DFT results

SO6I2 (C2/c, monoclinic), 2D sheet, thickness of 2 layers
functional: HSE06@PBE
calculated minimum direct band gap: 3.292 eV

niobium molybdenum selenide (NbMoSe4) (Cm, monoclinic), 2D sheet, thickness of 2 layers
functional: PBE+D3(BJ)
cleavage energy: 0.7 J/m²

Hg2PBr (R3m, rhombohedral), (11-20) facet, 4.3-Å-thick slab
functional: PW91
VBM depth below vacuum: 5.9 eV

sodium chromate (Cmcm, orthorhombic), Cd(Na) (4-fold site), site fraction 1/12
functional: r²SCAN
remark: doubtful
ΔV/V (per-atom volumes): -0.115 %

lanthanum yttrium oxide (La5YO9) (Cm, monoclinic), Va(O)^0 (site 5 of 9), 30 atoms per supercell, pure elements as reference
functional: GGA-PBEsol
formation energy E_f: 6.7 eV

SrMg2N2 (P-3m1), (11-20) surface, 3.6 Å film
functional: rSCAN
calculated minimum direct band gap: 0.707 eV

calcite-type gallium borate (R-3c, rhombohedral), H(i)^0, 40 atoms per supercell, pure elements as reference
functional: TPSS
remark: doubtful: it includes the strain energy of another functional's geometry
formation energy E_f: 3.6 eV

intermetallic Ni3Sn (P63/mmc, hexagonal), (0001) facet, 10.6-Å-thick slab
functional: GGA-PBEsol
remark: doubtful
electronic density of states near the Fermi level (within about 0.2 eV): 0.903 states/eV per atom

ordered SnS1.4Se0.6 (Cm, monoclinic)
functional: PBE+D3(BJ)
cell parameter a: 32.18 Å
b: 3.721 Å
length of lattice vector c: 5.886 Å
ρ: 4.971 g/cm^3
mean nearest-neighbour distance: 2.610 Å
β angle of the conventional unit cell: 90.34 degrees

LaSi2TaO8 (I-4m2), (100) surface, 6.9 Å film
functional: GGA-PBEsol
surface energy σ: 0.5 J/m²

CuPt-ordered GaP0.5As0.5, (11-20) facet, 7.8-Å-thick slab
functional: SevenNet-0+D3(BJ) (machine-learned potential)
surface energy σ: 0.9 J/m²

gallium titanium oxide (Ga2TiO5) (C2/c, monoclinic), Va(O)^0 (site 3 of 3), 32 atoms per supercell, pure elements as reference
functional: GGA-PBE
formation energy E_f: 4.8 eV

rock-salt BaS (Fm-3m), (110) surface, 9.1 Å film
functional: GGA-PBEsol
mean nearest-neighbour distance: 3.010 Å
distance between the top and bottom atomic planes of the slab: 6.497 Å
closest atom–atom distance: 3.002 Å

BiSbS3, Pb(Bi) in a sheet, site fraction 1/4
functional: vdW-DF-cx
remark: doubtful: the moment doesn't fit the electron count, so bands are partly filled on this k-mesh
total magnetic moment per cell: 0.778 Bohr magnetons
maximum spin magnetic moment on a single atom: 0.088 Bohr magnetons

Ba2OS (R-3m, rhombohedral), (11-20) facet, 6.2-Å-thick slab
functional: optB86b-vdW
electron affinity χ: 2.3 eV

Ga5P2As3 (Imm2), (100) surface, 3.9 Å film
functional: PBEsol+D3(BJ)
electron affinity χ: 3.7 eV

ZrWTe8 (P422), (110) surface, 13.7 Å film
functional: MACE-MPA-0 (machine-learned potential)
surface energy σ: 0.1 J/m²

Mg2Cd2S2TeSe (Pm)
functional: PET-MAD-S 1.6+D3(BJ) (machine-learned potential)
bulk modulus B: 50 GPa

rocksalt magnesium oxide
functional: AM05
atomic volume: 10 Å3/atom
measured: volume = 9.34 Å³/atom (diffraction)

niobium titanium oxide (NbTi3O8) (Pmm2, orthorhombic), Va(O)^0 (site 5 of 6), 24 atoms per supercell, pure elements as reference
functional: r²SCAN
formation energy E_f: 5.7 eV

C (Fd-3m), Si substituting for C, 1 in 32
functional: MACE-MPA-0 (machine-learned potential)
substitution energy: 3.9 eV

intermetallic CoCuAl2 (P4/mmm, tetragonal), (110) facet, 6.1-Å-thick slab
functional: GGA-PBE
remark: doubtful: it includes the strain energy of another functional's geometry
surface energy σ: 1.5 J/m²

ordered Hf0.4Zr0.6N (R-3m, rhombohedral), O(N) (site 3 of 3), 20% O doping
functional: r2SCAN+rVV10
electronic density of states near the Fermi level (within about 0.4 eV): 0.321 states/eV per atom

ordered In0.25Ga0.75S (P3m1, trigonal), Va(Ga)^0 (site 1 of 3), 32-atom supercell
functional: r2SCAN+D4
total magnetic moment per cell: 0.937 Bohr magnetons
maximum spin magnetic moment on a single atom: 0.083 Bohr magnetons

Pt3Se4Te2 (P3m1, trigonal), Bi(Te) (site 1 of 2), site fraction 1/8
functional: GGA-PBE
remark: doubtful: it includes the strain energy of another functional's geometry
substitution energy: 0.3 eV

KSn2Cl5 (Fmmm), neutral Cl vacancy (1-fold site), 32-atom cell, from the pure elements
functional: r²SCAN
remark: doubtful: it includes the strain energy of another functional's geometry
formation energy E_f: 2.9 eV

W3Mo2 (Fmmm), (010) surface, 6.7 Å film
functional: GGA-PBE
mean nearest-neighbour distance: 2.685 Å
distance between the top and bottom atomic planes of the slab: 4.355 Å
closest atom–atom distance: 2.674 Å

E-phase TiNiSi, (100) facet, 9.1-Å-thick slab
functional: GGA-PBEsol
mean nearest-neighbour distance: 2.354 Å
distance between the top and bottom atomic planes of the slab: 8.785 Å
closest atom–atom distance: 2.213 Å

ordered Al0.5InGa0.5NAs (P2, monoclinic)
functional: r2SCAN+rVV10
remark: doubtful
electronic density of states near the Fermi level (within about 0.4 eV): 0.119 states/eV per atom

vanadium diselenide (P-3m1, trigonal), +1.5% biaxial strain in the (0001) plane
functional: PBE+D3(BJ)
cell parameter a: 3.342 Å
length of lattice vector c: 5.913 Å
measured: unstrained VSe2 (CdI2 type, P-3m1): a = 3.36 Å

Pb6SeTe5 (P-3m1, trigonal), Sb(Pb) (site 3 of 3), site fraction 1/18
functional: HSE
remark: doubtful
total magnetic moment per cell: 0.491 Bohr magnetons
maximum spin magnetic moment on a single atom: 0.026 Bohr magnetons

gallium aluminum nitride (Ga2AlN3) (Cm, monoclinic), C(N) (site 4 of 6), 16.7% C doping
functional: GGA-PBEsol
cell parameter a: 16.73 Å
b: 3.119 Å
length of lattice vector c: 5.194 Å
average bond length at the dopant site (4 nearest neighbors): 1.999 Å
ΔV/V (per-atom volumes): 2.041 %